| Formula | Space group | measured | Functional | Result |
|---|---|---|---|---|
| Zn<sub>2</sub>SiO<sub>4</sub>-II | - | Zn2SiO4 (willemite, R-3): band gap 5.4 eV | HSE06 hybrid DFT | computed minimum direct band gap 4.81 eV |
| LiBe2GaSe4 | I-4 | - | r2SCAN+rVV10 | computed minimum direct band gap 2.59 eV |
| TiPbBa<sub>2</sub>O<sub>6</sub> | Pmc2<sub>1</sub> | - | HSE06 hybrid DFT | computed minimum direct band gap 1.84 eV |
| SnGe<sub>3</sub>B<sub>12</sub> | Ima2 | - | HSE06 hybrid DFT | computed minimum direct band gap 2.16 eV; crystallographic density D<sub>x</sub> 4.40 g/cm^3 |
| Mg<sub>18</sub>LuLiSe<sub>16</sub>S<sub>4</sub> | P3m1 | - | HSE06 hybrid DFT | computed minimum direct band gap 1.47 eV |
| CuAlTe2 | I-42d | band gap 2.06 eV (chalcopyrite, 300 K), band gap 2.06 eV (approximate) | HSE06 hybrid DFT | computed minimum direct band gap 2.20 eV; computed electronic band gap E<sub>g</sub> with SOC included 1.99 eV |
| Ni<sub>2</sub>HfCaSb<sub>2</sub> | I-42d | - | HSE06 hybrid DFT | computed minimum direct band gap 0.51 eV |
| GeSi2N4 | Fd-3m | - | HSE06 hybrid DFT | computed minimum direct band gap 4.70 eV; computed electronic band gap E<sub>g</sub> with SOC included 4.66 eV |
| Ti2O3 | Immm | - | r2SCAN+U | computed minimum direct band gap 0.76 eV |
| Ta<sub>2</sub>O<sub>5</sub> | C2/m | Ta2O5 (Amm2): band gap 4.0 eV (powder, diffuse reflectance); Ta2O5 (α, orthorhombic (low)): density 8.3 g/cm³ | HSE06 hybrid DFT | computed minimum direct band gap 4.70 eV; crystallographic density D<sub>x</sub> 7.61 g/cm^3; decomposition energy (negative if stable) -114 meV/atom |
| Cs<sub>3</sub>TaTe<sub>2</sub>S<sub>2</sub> | Pnma, orthorhombic | - | HSE06 hybrid DFT | computed minimum direct band gap 2.79 eV |
| SiAsS | P-1 | - | HSE06 hybrid DFT | computed minimum direct band gap 2.53 eV; computed electronic band gap E<sub>g</sub> with SOC included 1.94 eV |
| B18O21N4 | R32 | - | HSE06 hybrid DFT | computed minimum direct band gap 7.08 eV; crystallographic density D<sub>x</sub> 0.53 g/cm^3; decomposition energy (negative if stable) 13 meV/atom |
| Ta<sub>2</sub>Lu<sub>3</sub>NaRb<sub>4</sub>O<sub>12</sub> | P2 | - | r2SCANh | computed minimum direct band gap 5.06 eV; crystallographic density D<sub>x</sub> 6.51 g/cm^3; decomposition energy (negative if stable) 46 meV/atom |
| PbCs<sub>2</sub>Ge | P-42c | - | HSE06 hybrid DFT | computed minimum direct band gap 1.30 eV |
| Ti<sub>2</sub>SrO<sub>5</sub> | Pmmn | - | HSE06 hybrid DFT | computed minimum direct band gap 4.86 eV |